Calculated properties

Ge3Si [R3m], -1.2% biaxial strain in the (11-20) plane | PBEsol | lattice constant a 3.947 Å | c 19.22 Å | mass density 4.686 g/cm³ | nearest-neighbor distance averaged over all atoms 2.399 Å | shortest Si–X distance (X in the first shell) 2.384 Å | longest Si–X distance (X = first-shell neighbor) 2.416 Å
K3NaTe2O6 [No. 147], (0001) biaxial strain, ε = -2.4% | HSE06 | calculated direct gap E_g,dir 5.050 eV
Ru2Si [No. 62] | PBEsol | mass density 9.909 g/cm³ | nearest-neighbor distance averaged over all atoms 2.436 Å | lattice constant a 5.234 Å | b-axis length 3.991 Å | c 7.388 Å | average nearest-neighbor distance at the 13-coordinate Ru site 2.689 Å; vs expt.: density = 9.75 g/cm³ (orthorhombic)
InAl3PAs3 [No. 6], -2.4% [001] uniaxial strain | PBEsol | directionally averaged hole effective mass (harmonic mean) 0.255 m₀ | energy difference ΔE with respect to the unstrained lattice 4.281 meV per atom | uniaxial tensile stress (negative in compression) -2.348 GPa
PdCoOSe [No. 160], in the unit cell of PdCoOTe | PBEsol | nearest-neighbor distance averaged over all atoms 2.136 Å | average nearest-neighbor distance at the 4-coordinate Se site 2.557 Å
L10 PtPd, +1.5% (001) biaxial strain, out-of-plane dimension fixed | LDA | N(E) within ~0.2 eV of E_F 1.979 states/eV per atom | ⟨v_F⟩ 3.122 10⁵ m/s
Ga2AlAsSb2 [No. 44] | PBE | formation energy per atom -0.22 eV per atom
beta-trisilicon tetranitride [No. 176] | PBEsol | average electron effective mass 0.50 m₀; vs expt.: Si3N4 (amorphous): electron mass = 0.5 m_e (film, approximate value)
KAgO [I4/mmm] | PBEsol | volume 21.6 Å3/atom; vs expt.: volume = 22.40 Å³/atom (diffraction)
WMo3N4 [No. 156], P3m1-type order, 12% pairs of dissimilar atoms | PBE (remark: doubtful: it includes the strain energy of another functional's geometry) | formation energy per atom -0.35 eV per atom
GaAl2 [No. 164], (0001) biaxial strain, ε = -1.2% | r2SCAN | calculated band gap 0.00 eV
NaMnOF3 [P21] | r2SCAN | largest local magnetic moment (spin contribution) 2.930 μ_B